[r2SCAN] Ba3NiCu2 (Cmcm): mean atomic volume = 33.4 A^3/atom
[r2SCAN+U] orthorhombic MgV2O6 (Pbcn, no. 60): mean atomic volume = 13.3 A^3/atom [observed: MgV2O6 (C2/m): volume 11.28 Å³/atom (diffraction)]
[r2SCANh] Mg15HfBeSi15As24P8 (P1): mean atomic volume = 22.6 A^3/atom
[r2SCAN+U] triclinic FeVO4 (P-1, no. 2): mean atomic volume = 15.3 A^3/atom [observed: FeVO4 (Cmcm): volume 11.86 Å³/atom (diffraction)]